Calculated properties

* CdPbS<sub>2</sub> (space group #115): BLYP (remark: without LO-TO splitting) highest zone-center phonon 238 cm-1
* HfZrN<sub>2</sub> (space group #123), at the lattice parameters of HfTiN<sub>2</sub>: GGA-PBE (remark: without LO-TO splitting) highest zone-center phonon 607 cm-1
* Heusler TiAlRu<sub>2</sub>: MACE-MPA-0 (machine-learned potential) (remark: without LO-TO splitting) highest zone-center phonon 318 cm-1
* t-ZrO<sub>2</sub>, P = 2 GPa: rigid-ion Morse (force field) (remark: doubtful: this method may have relaxed the cell to another structure than the given one; without LO-TO splitting) highest zone-center phonon 721 cm-1 [measured: ZrO2 (tetragonal, P42/nmc) at ambient pressure: highest zone-centre phonon = 648 cm⁻¹ (powder, Raman spectroscopy)]
* LiRhNiBi (space group #216): MACE-MPA-0 (machine-learned potential) (remark: without LO-TO splitting) highest zone-center phonon 326 cm-1
* TiWAl<sub>6</sub> (space group #123), -2.4% (001) biaxial strain: EAM (force field) (remark: without LO-TO splitting) highest zone-center phonon 295 cm-1
* CuGaSSe (space group #9): PET-OMat-S (machine-learned potential) (remark: without LO-TO splitting) highest zone-center phonon 318 cm-1
* Cd<sub>2</sub>SSe (space group #156): GGA-PBEsol (remark: without LO-TO splitting) highest zone-center phonon 263 cm-1
* PbSi3C4 (space group Cm): GFN1-xTB (tight binding) (remark: without LO-TO splitting) highest zone-center phonon 799 cm-1
* AuAgSn<sub>2</sub>In<sub>2</sub> (space group #187): PET-OMat-S (machine-learned potential) (remark: without LO-TO splitting) highest zone-center phonon 123 cm-1
* SrCd2As2 (space group P-3m1), -2.4% biaxial strain in the (0001) plane: PET-MAD-S 1.6 (machine-learned potential) (remark: without LO-TO splitting) highest zone-center phonon 174 cm-1
* Ta<sub>3</sub>Mg (space group #223): PET-OMAD-S (machine-learned potential) (remark: without LO-TO splitting) highest zone-center phonon 312 cm-1